| Compound | Symmetry | System | measured | Method | Remark | Result |
|---|---|---|---|---|---|---|
| IrSbP | P2$_{1}$/c | +0.8% isotropic strain within the (001) plane | - | mBJ | - | directionally averaged hole effective mass (harmonic mean) 0.322 m_0 |
| C6H4INO2 | P-1 | at 1.5 GPa | - | rVV10 | doubtful: two programs disagree under rVV10 | directionally averaged hole effective mass (harmonic mean) 1.323 m_0 |
| ZnSnN$_{2}$ (zinc tin nitride) | Pna2$_{1}$ | with the lattice vectors of ZnGeN$_{2}$ | - | PBEsol | - | directionally averaged hole effective mass (harmonic mean) 0.251 m_0 |
| SiCl3At | Pmn21 | - | - | r2SCAN+D3(BJ) | doubtful | directionally averaged hole effective mass (harmonic mean) 2.637 m_0 |
| ordered Cs$_{0.5}$Na$_{0.5}$Br | P4/nmm | under biaxial strain of +1.5% in the (001) plane, other dimensions fixed | - | mTASK | doubtful | directionally averaged hole effective mass (harmonic mean) 1.681 m_0 |
| C22H10Cl4N2 | P-1 | at 2 GPa | - | rVV10 | doubtful | directionally averaged hole effective mass (harmonic mean) 1.696 m_0 |
| ZnZrO$_{3}$ (zinc zirconate) | R3c | - | - | PBEsol | - | directionally averaged hole effective mass (harmonic mean) 2.646 m_0 |
| delafossite cuprous aluminate | R$\bar{3}$m | ε_[0001] = -1%, uniaxial | unstrained CuAlO2 (delafossite 3R, R-3m): hole mass 0.6 m_e (single crystal, in the basal plane, 300 K, ARPES) | r²SCAN | doubtful | directionally averaged hole effective mass (harmonic mean) 2.808 m_0 |
| ScBiO$_{3}$ | Cc | - | - | r²SCAN | doubtful | directionally averaged hole effective mass (harmonic mean) 1.707 m_0 |
| C8H7BrO2 | P-1 | +2% biaxial strain in the (001) plane, other dimensions held | - | HSE06+D3(BJ) | doubtful | directionally averaged hole effective mass (harmonic mean) 3.898 m_0 |
| K$_{2}$AlH$_{5}$ | P4/mmm | - | - | vdW-DF-cx | - | directionally averaged hole effective mass (harmonic mean) 0.887 m_0; Voigt–Reuss–Hill shear modulus 16.31 GPa; aggregate Young's modulus Y (VRH) 39.14 GPa; C11 45.60 GPa; C12 1.05 GPa |
| Bi4SeSTe4 | Pm | - | - | rev-vdW-DF2 | - | directionally averaged hole effective mass (harmonic mean) 0.188 m_0 |
| Li$_{3}$AcBi$_{2}$ | P$\bar{3}$m1 | - | - | r²SCAN | - | directionally averaged hole effective mass (harmonic mean) 0.242 m_0 |
| Zn3STe2 | P3m1 | +0.5% uniaxial strain along [1-100] | - | GLLB-SC | - | directionally averaged hole effective mass (harmonic mean) 0.307 m_0 |
| C30H36Br2N2O4 | P-1 | at 1.5 GPa | - | r2SCAN+D4 | doubtful | directionally averaged hole effective mass (harmonic mean) 2.189 m_0 |
| Al2PAs | Pmn21 | +1.2% uniaxial strain along [010] | - | vdW-DF-cx | - | directionally averaged hole effective mass (harmonic mean) 0.387 m_0 |